Al2AsSb in P-4m2 by r2SCAN+D3(BJ) → effective mass of electrons 0.19 m₀
AgCuHgI$_{4}$ in P222, (100)-plane biaxial strain: +1.6% by SevenNet-l3i5 (machine-learned potential) (remark: without LO-TO splitting) → highest Γ-point phonon frequency 134 cm^-1
alpha-germanium telluride, (0001)-plane biaxial strain: +2% by LDA → mean atomic volume 26.2 A^3/atom; vs experiment: unstrained GeTe (Fm-3m): volume 27.27 Å³/atom (diffraction)
WMo$_{3}$S$_{8}$ in Imm2, (010)-plane biaxial strain: +1.2% by LDA → theoretical VBM–CBM gap 0.69 eV